Simulation summary

HSEsol run on cubic perovskite BaRuO3 (Pm-3m), at 4 GPa finished: max. atomic spin moment ms = 1.088 Bohr magnetons
DFT (LDA) run on ordered In0.75Ga0.25Se0.75S0.25, 2D sheet, biaxial in-plane strain ε = +2.4% finished: electron affinity (EA) = 4.82 eV
DFT-PBEsol run on ordered Sn0.625Si0.375 (R3m) finished: formation energy from the elements = 0.13 eV per atom
PET-OMat-S (machine-learned potential) run on TiMoN2 (P-6) finished: incompressibility = 284 GPa
MACE-MPA-0 (machine-learned potential) run on Hf2TaNbC4 (C2/m), -1.5% biaxial strain in the (001) plane finished: strain energy = 12.10 meV per atom, mean biaxial stress (tension positive) = -11.19 GPa
DFT-PBEsol run on tetragonal LaOF finished: cell volume per atom = 15.5 A^3/atom; vs observed: volume = 16.32 Å³/atom (diffraction)
DFT-PBE run on 3R-AgNiO2 (R-3m), -2.4% uniaxial strain along [11-20] finished: net magnetization = 0.23 μ_B/atom
DFT-PBEsol run on CoZnO2 (P3m1), -1.2% biaxial strain in the (0001) plane (remark: doubtful) finished: mean density of states in a window of roughly ±0.4 eV centred on EF = 0.554 states/eV per atom, electron spin polarization in an energy window around EF = -73.31 %
GFN1-xTB (tight binding) run on ordered Al0.75In0.25As (P-43m), with the lattice vectors of InGa3As4 (remark: without LO-TO splitting) finished: highest optical phonon frequency at Γ = 314 cm-1
DFT (r2SCAN) run on α-WB, [001] axis strained uniaxially by -1.5% finished: theoretical band gap = 0.00 eV; vs observed: unstrained WB (I41/amd): band gap = 0 eV (a metal, no gap)
PET-OMAD-S (machine-learned potential) run on SnTiCd2O6 (R3), under biaxial strain of -1% in the (0001) plane finished: strain energy = 2.295 meV per atom, mean biaxial stress (tension positive) = -2.962 GPa
PBE+D3(BJ) run on t-Te, under biaxial strain of -2% in the (0001) plane finished: cell parameter a = 4.216 Å, cell parameter along the c axis = 6.043 Å, theoretical density = 6.834 g/cm^3, relative change in the (0001) interplanar spacing = 1.546 %; vs observed: unstrained Te (hexagonal, P3121): a = 4.457, c = 5.927 Å; unstrained Te (trigonal, P3121): density = 6.2 g/cm³
PET-MAD-S 1.6 (machine-learned potential) run on Ge5Si (P3m1), under biaxial strain of +2% in the (0001) plane, other dimensions fixed finished: strain energy = 8.743 meV per atom, mean biaxial stress (tension positive) = 2.998 GPa
MACE-MPA-0 (machine-learned potential) run on InGaAl2S6 (R3) (remark: without LO-TO splitting) finished: highest optical phonon frequency at Γ = 349 cm-1
SevenNet-l3i5 (machine-learned potential) run on SiSn (Pmma) finished: elastic-constant Debye temperature TD = 257.5 K
RPBE run on layered MnLi2O3, [100] axis strained uniaxially by -0.75% (remark: not the ground state) finished: net magnetization = 0.50 μ_B/atom